Computed values

Task: estimate the r²SCAN result for L10 NiFe (P4/mmm).
Answer: net moment 1.75 μB/atom
In the lab, Fe0.5Ni0.5 (alloy, Fm-3m) shows a saturation moment per atom of 1.56 μB (single crystal, 300 K, disordered, volume magnetization).

Q: What does r²SCAN give for Mg2GeSiO6 (R3)?
A: The hole mass (harmonic mean over directions) is 2.285 m_e.

Task: estimate the PBEsol result for tetragonal tungsten trioxide (P4/nmm) (-0.75% equibiaxial strain in (001)).
Answer: energy relative to the unstrained cell 2.495 meV/atom and mean in-plane stress, positive in tension -3.491 GPa

Task: estimate the PET-OMat-S (machine-learned potential) result for PbSi3Ge4 (P3m1).
Answer: bulk modulus 57 GPa

Task: estimate the PBEsol result for Pd3Ni4Pt4Si5 (Pm).
Answer: density of states within about 0.4 eV of the Fermi level 0.493 states/eV per atom

Q: What does PBEsol give for SnAuSc2 (F-43m)?
A: The energy of formation is -0.26 eV/atom.

Q: What does GFN1-xTB (tight binding) give for a sheet of PtZrS4 (uniaxially strained in-plane by -1%, normal to a shortest lattice vector) (remark: without LO-TO splitting)?
A: The top optical phonon is 315 cm-1.

Task: estimate the LDA result for SnCu3 (P-3m1) (P = 2 GPa) (remark: doubtful).
Answer: mean Fermi velocity 9.349 10⁵ m/s

Q: What does PET-MAD-S 1.6 (machine-learned potential) give for AgZrGe (I4/mmm) (ε = +1% along [110], all other strain components zero)?
A: The energy relative to the unstrained cell is 1.541 meV/atom and the uniaxial stress, positive in tension is 2.609 GPa.

Task: estimate the EAM (force field) result for Al2Cu (P4/mmm) (remark: without LO-TO splitting).
Answer: top optical phonon 328 cm-1

Task: estimate the PBEsol result for NiCo4Si10 (Immm) (+1.6% equibiaxial strain in (001)).
Answer: density of states within about 0.4 eV of the Fermi level 0.304 states/eV per atom, energy relative to the unstrained cell 5.503 meV/atom and mean in-plane stress, positive in tension 4.530 GPa

Task: estimate the PBEsol result for delta-Ga3Ni5.
Answer: longest distance from Ni to its first shell of neighbours 2.624 Å

Q: What does PBE+D3(BJ) give for AgSbBr4 (P3m1) (remark: doubtful: the cell is unstable against strain in DFT)?
A: The elastic constant C11 is 16.75 GPa, the elastic constant C12 is 30.36 GPa, the elastic constant C13 is 5.60 GPa, the elastic constant C33 is 12.38 GPa and the elastic constant C44 is 2.42 GPa.

Q: What does PET-MAD-S 1.6 (machine-learned potential) give for CdAuLu6 (Pm-3)?
A: The volume is 24.7 Å³/atom.

Task: estimate the PET-MAD-S 1.6 (machine-learned potential) result for Hg2NCl (R3m) (at 2 GPa).
Answer: volume 22.0 Å³/atom

Q: What does r²SCAN give for Ge3Si (P63mc)?
A: The computed band gap is 0.50 eV.

Q: What does LDA give for CdMg3S3Te (P3m1) (+2% biaxial strain in the (0001) plane, other dimensions held)?
A: The hole mass (harmonic mean over directions) is 0.432 m_e.

Q: What does SevenNet-l3i5 (machine-learned potential) give for zirconium silicate (ZrSiO4) (F-43m)?
A: The volume is 24.1 Å³/atom.
In the lab, ZrSiO4 (I41/amd) shows a volume of 10.94 Å³/atom (diffraction).

Q: What does PBE give for TiPdGe2 (Pmn21) (+2.25% shear strain between [001] and [100])?
A: The density of states within about 0.2 eV of the Fermi level is 0.346 states/eV per atom.

Q: What does PET-OMAD-S (machine-learned potential) give for MgCd3S3Se (R3m)?
A: The shear modulus (Hill average) is 15.90 GPa, the Young's modulus (Hill average) is 43.61 GPa, the elastic constant C11 is 82.50 GPa, the elastic constant C12 is 45.88 GPa, the elastic constant C13 is 40.97 GPa and the elastic constant C33 is 88.81 GPa.

Task: estimate the PBE result for TaSi5C6 (P3m1) (+1% biaxial strain in the (0001) plane).
Answer: volume 11.4 Å³/atom

Q: What does PBEsol give for K2ClBr (R-3m) (lattice fixed to that of Tl2ClBr) (remark: without LO-TO splitting)?
A: The top optical phonon is 144 cm-1.

Q: What does SevenNet-l3i5+D3(BJ) (machine-learned potential) give for TiSi4C5 (R3m)?
A: The elastic constant C44 is 16.33 GPa and the Poisson's ratio (Hill average) is 0.357.

Task: estimate the r²SCAN result for a sheet of SnHfS2Te2 (remark: doubtful).
Answer: work function 5.45 eV

Q: What does r²SCAN give for NiAuSn8 (C222)?
A: The density of states within about 0.2 eV of the Fermi level is 0.367 states/eV per atom.

Task: estimate the r²SCAN result for Zn7HgSeTe7 (Pm).
Answer: energy of formation -0.52 eV/atom

Q: What does MACE-MPA-0 (machine-learned potential) give for Ga4P2AsSb (R3m)?
A: The bulk modulus is 63 GPa.

Q: What does PBEsol give for AuRbO2 (Cmcm)?
A: The computed smallest direct gap is 1.941 eV.

Task: estimate the PW91 result for Nb2O5 (Pbam) (at 10 GPa).
Answer: volume 12.0 Å³/atom
Experiment gives Nb2O5 (C2/c) at ambient pressure a volume of 11.91 Å³/atom (diffraction).

Task: estimate the r²SCAN result for ZnSnSe2 (I4/mcm).
Answer: density of states within about 0.4 eV of the Fermi level 0.383 states/eV per atom

Task: estimate the Stillinger-Weber (force field) result for Zn2SSe (P3m1) (+1.6% equibiaxial strain in (0001)).
Answer: volume 21.7 Å³/atom

Task: estimate the PBE+U result for Ni2Na4K2O5 (P42/mnm).
Answer: volume 16.2 Å³/atom